MgZn4Se2Te3 [R3m], +2% uniaxial strain along [1-100] by DFT (PBEsol) (remark: without LO-TO splitting) -> highest-frequency Γ mode without LO–TO splitting 298 cm⁻¹
Ta2CrMn [P4/mmm] by DFT (PBEsol) -> elastic Debye temperature θD 363.7 K
SrCa3Pb6Ga2 [R3m] by PET-OMat-S (machine-learned potential) (remark: without LO-TO splitting) -> highest-frequency Γ mode without LO–TO splitting 156 cm⁻¹
Ba3MgO [Pm-3m] by optB88-vdW -> heat of formation -1.18 eV per atom
w-aluminum nitride, -0.5% uniaxial strain along [0001] by PET-OMat-S (machine-learned potential) -> volume per atom 10.6 Å^3/atom; vs experiment: unstrained AlN (P63mc): volume 10.43 Å³/atom (diffraction)
VWTaRu [F-43m] by DFT-LDA (remark: without LO-TO splitting) -> highest-frequency Γ mode without LO–TO splitting 225 cm⁻¹
Cd5HgS6 [P3m1] by DFT (PBEsol) -> lowest zone-center optical phonon frequency (negative if imaginary) 21.92 cm⁻¹, isotropic average of the lattice thermal conductivity tensor at 300 K 4.194 W/(m K), lattice contribution to the thermal conductivity normal to the c axis at 300 K 4.946 W/(m K), κl,avg (300 K, no isotope scattering) 4.339 W/(m K)
Hf3TaTi6Ir2 [R3m] by r2SCAN meta-GGA -> heat of formation -0.45 eV per atom
Ba2HfTiRh2As4 [C222] by PET-OMAD-S (machine-learned potential) -> heat of formation -0.96 eV per atom
B3N2As [R32] by rev-vdW-DF2 -> incompressibility 56 GPa
Ga7PSb6 [I-4m2], on the lattice of Al7PSb6 by DFT (PBEsol) -> calculated energy gap 0.00 eV
rubidium niobate (RbNbO3) [R3m], on the lattice of KNbO3 by r2SCAN meta-GGA -> average nearest-neighbour interatomic distance 2.070 Å, avg. NN distance at the Rb site (12 neighbors) 2.845 Å
WCo3Al2 [P4/mmm], +0.75% biaxial strain in the (001) plane by r2SCAN meta-GGA -> lowest zone-center optical phonon frequency (negative if imaginary) 124.9 cm⁻¹
Hf2NbSe2Te4 [P3m1], +1% uniaxial strain along [11-20] by r2SCAN+D3(BJ) -> volume per atom 27.6 Å^3/atom
CrRh [Pmma] by r2SCAN meta-GGA -> lowest zone-center optical phonon frequency (negative if imaginary) -123.0 cm⁻¹
Bi4S4I3Cl [Cm], on the lattice of Bi4Se4I3Cl by SCAN0 -> calculated min. direct gap 3.182 eV